Computed values

BNi [Pnma, #62]; r2SCAN meta-GGA; K_0: 275 GPa
Ga2ZnZr2 [Fdd2, #43]; r2SCAN meta-GGA; K_0: 121 GPa
SrSiO3 [Pbcm]; r2SCAN+rVV10; K_0: 88 GPa [experiment: SrSiO3 (Pm-3m): bulk modulus = 211 GPa (diamond-anvil cell P-V data)]
β-CoHO2; r2SCAN+U; K_0: 234 GPa
B6CrTi2 [P6/mmm, #191]; r2SCAN meta-GGA; K_0: 250 GPa
InIrTh [Pnma, #62]; r2SCAN meta-GGA; K_0: 125 GPa
NNi3O3Sc [Pm-3m, #221]; r2SCAN meta-GGA; K_0: 215 GPa
Al2LiO6Sb [R3, #146]; r2SCAN meta-GGA; K_0: 183 GPa